Computed values

| compound | space group | system | method | remark | result | experimental value |
|---|---|---|---|---|---|---|
| C54 RuAl2 | - | -2% isotropic strain within the (001) plane | r2SCAN meta-GGA | doubtful: the gap is so narrow that the bands may be crossed or inverted | calculated Eg^dir 1.366 eV | - |
| Hf3S4Te2 | C2/m | +1% biaxial strain in the (100) plane | rVV10 | - | unit cell dimension a 15.08 Å; length of lattice vector b 3.777 Å; c lattice constant 8.995 Å; ρ 6.261 g/cm3; ⟨dNN⟩ 2.620 Å; distance from hafnium to the closest atom in its first coordination shell 2.517 Å | - |
| tetragonal lanthanum niobate | I41/amd | - | HSE06 hybrid DFT | - | ρ 4.984 g/cm3; ⟨dNN⟩ 1.940 Å; unit cell dimension a 7.583 Å; c lattice constant 6.857 Å; average nearest-neighbor distance at the 4-coordinate Nb site 1.837 Å | LaNbO4 (monoclinic, C2/c): density 5.906 g/cm³ (powder, X-ray density, XRD unit cell) |
| tetragonal NaLiS | P4/nmm | - | DFT (PBEsol) | - | volume per atom 17.2 A^3/atom | - |
| monoclinic BaCa4Te5 | C2/m | (001)-plane biaxial strain: -4.5%, cell clamped out of plane | MACE-MPA-0 (machine-learned potential) | - | E(ε) − E(0) 42.15 meV per atom; direction-averaged in-plane stress σip (positive for tension) -4.797 GPa | - |
| WRu | Pmma | - | HSEsol+SOC | - | density of states within about 0.2 eV of the Fermi energy 0.747 states/eV per atom; average Fermi velocity 4.396 10⁵ m/s | - |
| monoclinic Be2Ge2P3As | C2 | - | DFT (PBEsol) | - | lowest optical phonon frequency at Γ (imaginary shown as negative) 119.4 cm^-1 | - |
| chalcopyrite cadmium germanium arsenide | - | applied [001]–[110] shear of +1.2% | DFT (PBEsol) | without LO-TO splitting | top zone-centre optical mode 260 cm^-1 | unstrained CdGeAs2 (I-42d): highest zone-centre phonon 273.7 cm⁻¹ (room-temperature micro-Raman) |
| La2C | P-3m1 | - | r2SCAN meta-GGA | - | ρ 5.751 g/cm3; ⟨dNN⟩ 2.598 Å; unit cell dimension a 3.735 Å; c lattice constant 6.927 Å; average nearest-neighbor distance at the 3-coordinate La site 2.598 Å | - |
| tetragonal SrCaRu2Ge2 | P4mm | - | DFT (PBEsol) | - | density of states within about 0.4 eV of the Fermi energy 0.462 states/eV per atom | - |
| Li3Ti3Ir3SnSi2 | Imm2 | +1.5% biaxial strain in the (100) plane | HSE06 hybrid DFT | - | volume per atom 14.1 A^3/atom | - |
| monoclinic Ga4SiO8 | C2/m | +1.5% isotropic strain within the (001) plane | DFT (PBEsol) | - | lowest optical phonon frequency at Γ (imaginary shown as negative) 102.9 cm^-1; orientationally averaged electronic relative permittivity εr,∞ 3.826; n∞ (orientational average) 1.956 | - |